Calculated properties

PET-OMAD-S (machine-learned potential) gives trigonal intermetallic AgIn(11-20) surface (P3m1) (9.4 Å thick layer) a γ$_{surf}$ of 0.5 J m⁻². GGA-PBE predicts that monoclinic YAl$_{3}$N$_{4}$ (yttrium aluminum nitride) (Cm) has a minimum distance between any two atoms of 1.871 Å. LDA gives InGaSe2 (R3m) (remark: doubtful: the gap is so narrow that the bands may be inverted) a m$_{h}$* (harmonic average over directions) of 0.094 m₀. r²SCAN gives tetragonal intermetallic TiCd(100) surface (P4/nmm) (4.3 Å thick layer) a D(E) averaged from about 0.2 eV below to about 0.2 eV above E$_{F}$ of 1.174 states/eV per atom. r²SCAN gives the (111) surface of alpha-AuTi3 (Pm-3m) (9.3 Å film) a γ$_{surf}$ of 2.0 J m⁻². GGA-PBE gives rock-salt lithium bromide (Fm-3m) an a-axis length of 5.513 Å. As measured, it has a = 5.5 Å (rock-salt, powder X-ray diffraction). GGA-PBE predicts that the (111) face of awaruite (Ni$_{3}$Fe) (6.1 Å thick layer) has a workfunction of 5.0 eV. GGA-PBE predicts that rock-salt rubidium chloride(001) surface (Fm-3m) (6.7 Å thick layer) has a γ$_{surf}$ of 0.1 J m⁻². revPBE+D3(BJ) gives tetragonal LaSH(100) surface (P4/nmm) (8.1 Å thick layer) a conduction band minimum below the vacuum level of 2.6 eV. r²SCAN predicts that a sheet of Sc2Ge2S5 (P-3m1) (1 layer) has a calculated energy band gap of 1.2 eV. r²SCAN predicts that stage-1 LiC$_{6}$(10-10) surface (7.5 Å thick layer) has a γ$_{surf}$ of 4.0 J m⁻². GGA-PBE predicts that tetragonal lanthanum niobate(001) surface (I4$_{1}$/a) (11.7 Å thick layer) has a conduction band minimum below the vacuum level of 3.0 eV. GGA-PBEsol gives monoclinic LN (C2/c) a cell volume per atom of 12 Å³/atom. In experiments on LiNbO3 (R3c), the volume is 10.62 Å³/atom (diffraction). LDA predicts that the (100) face of orthorhombic PtPdSi$_{2}$ (platinum palladium silicide) (Pmn2$_{1}$) (5.3 Å thick layer) has a γ$_{surf}$ of 1.7 J m⁻². PET-MAD-S 1.6 (machine-learned potential) predicts that rhombohedral ordered InP$_{0.6}$As$_{0.2}$Sb$_{0.2}$ (R3m) has a Hill shear modulus of 26.02 GPa, an E$_{Hill}$ of 67.89 GPa, an elastic modulus C$_{11}$ of 96.65 GPa, an elastic modulus C$_{12}$ of 40.00 GPa, an elastic modulus C$_{13}$ of 34.83 GPa and an elastic modulus C$_{33}$ of 108.2 GPa. PBE+D3(BJ)+SOC predicts that tetragonal CuAgAl$_{2}$S$_{4}$ (copper silver aluminum sulfide) (I-4) has a calculated energy band gap of 1.6 eV. LDA gives the (010) surface of BAlN2 (Pmn21) (5.0 Å film) a calculated energy band gap of 0.0 eV. LDA gives monoclinic Ga$_{2}$Al$_{2}$GeO$_{8}$ (C2/m) (remark: doubtful: it includes the strain energy of another functional's geometry) an enthalpy of formation of -2.6 eV atom⁻¹. GGA-PBE gives the (110) surface of SiO2 (I-4) (6.2 Å film) (remark: doubtful: it includes the strain energy of another functional's geometry) a γ$_{surf}$ of 1.7 J m⁻². When SiO2 (phase not stated) is measured, the mean surface energy is 0.287 J/m². PBE+D3(BJ) gives monoclinic Bi$_{3}$SbTe$_{6}$ (Pm) an enthalpy of formation of -0.2 eV atom⁻¹. r²SCAN gives the (100) surface of TiMoN (Imma) (8.3 Å film) a calculated energy band gap of 0.0 eV. r²SCAN gives trigonal ordered Ge$_{1.5}$Si$_{1.5}$C (P3m1) a D(E) averaged from about 0.4 eV below to about 0.4 eV above E$_{F}$ of 0.121 states/eV per atom. GGA-PBE gives a (10-10)-cut slab of gallium(III) nitride (approximately 14 Å thick) an IP of 5.7 eV. HSE06@PBE gives the (010) surface of HfZrO4 (Pc) (15.1 Å film) a calculated energy band gap of 5.3 eV. rev-vdW-DF2 predicts that an atomically thin sheet of rhombohedral SnSb$_{2}$Te$_{4}$ (R-3m) (2-layer-thick film) has a calculated energy band gap of 0.4 eV. GGA-PBE predicts that cubic ordered Sc$_{0.25}$Al$_{0.75}$N (Pm-3m) has a calculated largest spacing between adjacent energy levels near the Fermi level of 2.071 eV and a calculated energy gap between occupied and unoccupied states of 2.071 eV. PBE+D3(BJ) gives a Sb atom occupying a Se lattice site (SbSe) (4-fold site) in tetragonal K$_{4}$SrSe$_{2}$F$_{2}$ (P4/mmm) (x_Sb = 12.5%) (remark: doubtful) a length of lattice vector c of 14.11 Å and an atomic volume change ΔΩ/Ω$_{0}$ of -1.119 %. r²SCAN gives a neutral Se vacancy defect (VSe) (site 2 of 3) in hexagonal ordered NbS$_{0.5}$Se$_{1.5}$ (P-6m2) (vs. pure elements, 36 atoms/cell) (remark: doubtful: it includes the strain energy of another functional's geometry) a formation energy E$_{f}$ of 2.2 eV. GGA-PBEsol gives monoclinic intermetallic PbBi (P2$_{1}$/m) a D(E) averaged from about 0.2 eV below to about 0.2 eV above E$_{F}$ of 0.512 states/eV per atom and a mean magnitude of the group velocity on the Fermi surface of 8.690 10⁵ m/s. GGA-PBEsol predicts that the (11-20) face of rhombohedral GaTaC$_{2}$ (gallium tantalum carbide) (R3m) (6.9 Å thick layer) has a conduction band minimum below the vacuum level of 3.6 eV. r²SCAN gives rhombohedral intermetallic Ag$_{2}$In(11-20) surface (R-3m) (7.8 Å thick layer) a workfunction of 4.1 eV. LDA gives tetragonal intermetallic NiAl$_{4}$(001) surface (I4/m) (9.7 Å thick layer) (remark: doubtful: it includes the strain energy of another functional's geometry) a γ$_{surf}$ of 1.1 J m⁻².